Q: What does r²SCAN+D3(BJ) give for O (P42/mnm) (at 6 GPa)?
A: The largest spin moment on one atom is 0.831 μB and the median energy of the optical transitions is 15.14 eV.

Task: estimate the r2SCAN result for MnPd5Bi (P4/mmm) (spins parallel).
Answer: largest spin moment on one atom 4.198 μB

Task: estimate the TASK result for wolframite-type nickel(II) molybdate (P2/c) (all spins aligned parallel).
Answer: largest spin moment on one atom 1.637 μB
In experiments on NiMoO4 (C2/m), the ordered moment is 1.62 μB (for Ni, 1.5 K, neutron powder diffraction).

Q: What does PBEsol give for FeTaNbO6 (Cm) (spins 120° spiral)?
A: The largest spin moment on one atom is 3.530 μB and the energy relative to the parallel start is 10.43 meV per Fe atom.

Task: estimate the HSE06 result for NiVO4 (P2/c) (at 1.5 GPa).
Answer: largest spin moment on one atom 0.967 μB

Task: estimate the PBEsol+U result for NiCo₂HfO₆ (R3) (+0.8% equibiaxial strain in (0001)) (remark: doubtful: the run may have ended in a false, metastable or unconverged electronic or spin state).
Answer: largest spin moment on one atom 2.890 μB

Q: What does LAK give for wurtzite manganese(II) telluride (P6₃mc) (-2% equibiaxial strain in (101̄0)) (remark: not the ground state)?
A: The largest spin moment on one atom is 4.442 μB.
In the lab, unstrained MnTe (NiAs type, P63/mmc) shows an ordered moment of 5 μB (for Mn).

Q: What does rev-vdW-DF2 give for MnPdPtO6 (P312)?
A: The largest spin moment on one atom is 2.742 μB.

Q: What does HSE06+D3(BJ) give for C₂₀H₁₆Br₄FeS₈Se₈ (P1̄) (-1.6% equibiaxial strain in (010))?
A: The largest spin moment on one atom is 3.998 μB.

Task: estimate the AM05 result for Cs2NaMnH6 (P-3m1) (+1.5% biaxial strain in the (0001) plane).
Answer: largest spin moment on one atom 1.594 μB, energy relative to the unstrained cell 0.773 meV/atom and mean in-plane stress, positive in tension 0.428 GPa

Q: What does PBEsol+SOC give for hexagonal cesium nickel trifluoride (P6₃/mmc) (AFM stacking of FM (0001) layers)?
A: The largest spin moment on one atom is 1.638 μB and the largest orbital moment on one atom, in size is 0.143 μB.
Measurements on CsNiF3 (P63/mmc) find an ordered moment of 2.26 μB (for Ni, neutron diffraction).

Q: What does r2SCAN give for C₄H₁₂Br₄FeP (F4̄3m) (under 0.5 GPa pressure)?
A: The largest spin moment on one atom is 3.830 μB.

Q: What does SCAN0 give for Ca₂AlCrF₁₀ (P1̄)?
A: The largest spin moment on one atom is 2.864 μB.

Q: What does HSE06 give for PbMoF₆ (P312) (+3% strain applied along the [0001] axis)?
A: The largest spin moment on one atom is 1.731 μB, the energy relative to the unstrained cell is 1.676 meV/atom and the uniaxial stress, positive in tension is 1.050 GPa.

Q: What does LDA give for BaSrFe₄O₈ (P3̄1m) (remark: not the ground state)?
A: The largest spin moment on one atom is 3.825 μB.

Task: estimate the r2SCAN result for Li3UO4 (Pmmm).
Answer: largest spin moment on one atom 1.083 μB

Task: estimate the HSE06 result for CsRbNiCl₅ (Imm2).
Answer: largest spin moment on one atom 0.949 μB

Q: What does PBEsol give for MnCoPtNi (Pmmm)?
A: The largest spin moment on one atom is 2.877 μB.

Task: estimate the SCAN+rVV10 result for K₄NiO₄ (C2/m).
Answer: largest spin moment on one atom 0.951 μB

Q: What does r2SCAN give for NaFeH₃ (P6₃/mmc) (up-up-down-down spin configuration) (remark: doubtful: the result may have an error that comes from the set-up or the analysis)?
A: The largest spin moment on one atom is 1.621 μB.

Q: What does r2SCAN give for copper(II) molybdate-III (+2% equibiaxial strain in (001))?
A: The largest spin moment on one atom is 0.668 μB, the energy relative to the unstrained cell is 4.829 meV/atom and the mean in-plane stress, positive in tension is 3.579 GPa.

Q: What does LDA give for FeWO₄Cl (Pmmn) (all spins aligned parallel)?
A: The largest spin moment on one atom is 3.839 μB.

Task: estimate the SCAN+rVV10 result for Li₁₄Mn₂O₉ (P3̄).
Answer: largest spin moment on one atom 4.285 μB

Q: What does HSE06 give for Na3RhO4 (I4/mmm)?
A: The largest spin moment on one atom is 0.895 μB.